Cd3Mg2S3Se2 [R3m] | PET-OMat-S (machine-learned potential) | bulk modulus: 50 GPa
Na2InAsI6 [R3] | PET-OMAD-S (machine-learned potential) | bulk modulus: 15 GPa
La₂NCl [R3̄m] | DFT-PBEsol | bulk modulus: 80 GPa
Mg₃Hf₃NiPd₅ [Cmm2] | SevenNet-l3i5 (machine-learned potential) | bulk modulus: 82 GPa
Zr₆AuP₂ [P6̄2m] | PET-OMat-S (machine-learned potential) | bulk modulus: 126 GPa
ordered Zn₀.₅Cd₀.₂₅Hg₀.₂₅S [P4̄2m] | PET-OMat-S (machine-learned potential) | bulk modulus: 59 GPa
Cu₂SnS₂Se [Imm2] | DFT-PBEsol | bulk modulus: 74 GPa
titanium ditelluride [Fd3̄m] | DFT-r2SCAN | bulk modulus: 35 GPa; vs experimental value: TiTe2 (1T, CdI2-type trigonal, P-3m1): bulk modulus 28.6 GPa (powder, high-pressure synchrotron XRD)